Experiment gives Mn3Sn (P63/mmc) a volume of 15.77 Å³/atom (diffraction). At the OFR2 level, intermetallic Mn3Sn (Fm-3m, cubic) (remark: not the ground state) shows an average volume per atom of 14.1 Å3/atom.
According to DFT-r2SCAN, ScSCl (Pmmn) (remark: doubtful: it includes the strain energy of another functional's geometry) has an enthalpy of formation of -2.34 eV per atom.
At the CAM-B3LYP level, Pb2SeS (P4/mmm, tetragonal) shows an average volume per atom of 28.8 Å3/atom.
At the DFT-r2SCAN level, intermetallic TaNbWMo (F-43m, cubic) (+1.5% uniaxial strain along [001]) shows a D(E) averaged from about 0.2 eV below to about 0.2 eV above E_F of 0.649 states/eV per atom, an average Fermi velocity of 7.292 10⁵ m/s, a total energy per atom referenced to zero strain of 2.794 meV/atom and a uniaxial stress (+ tensile, − compressive) of 3.700 GPa.
According to DFT-r2SCAN, Ag2SbGaSe4 (Fmm2, orthorhombic) has a theoretical density of 5.685 g cm⁻³ and an average nearest-neighbor distance of 2.510 Å.
According to PET-OMat-S (machine-learned potential), yttrium nickel palladium germanide (Y2NiPdGe) (Imm2, orthorhombic) (remark: without LO-TO splitting) has a maximum zone-center phonon frequency (no LO-TO splitting) of 222 1/cm.
At the EAM (force field) level, intermetallic Ta6MoW4Cu (Imm2, orthorhombic) shows a B_0 of 208 GPa.
At the r2SCAN-L level, B2 TaRu (Pm-3m) (at 4.5 GPa) shows a D(E) averaged from about 0.2 eV below to about 0.2 eV above E_F of 1.571 states/eV per atom and an average Fermi velocity of 3.375 10⁵ m/s.